Compound  Space group  System  Functional  Volume [Å³/atom]  observed
Cu2HgSiSe4  I-42m  -  GGA-PBEsol  22.1  -
RbAuH2  R-3m  -  HSE  26.1  -
Ca2AsCl  P4/mmm  -  vdW-DF2  27.4  -
PdMnO2  R-3m  -  HSE  11.7  -
Hf2Ge  I4/mcm  biaxially strained by -2% in the (001) plane  r²SCAN+SOC  18.6  -
B4P2AsSb  P3m1  -  CAM-B3LYP  13.6  -
cubic zirconium oxide  Fm-3m  -  vdW-DF3-opt2  11.0  volume = 11.34 Å³/atom (diffraction)
B19 WIr  Pmma  biaxially strained by -0.8% in the (001) plane  TM  14.7  unstrained WIr (Pmma): volume = 14.78 Å³/atom (diffraction)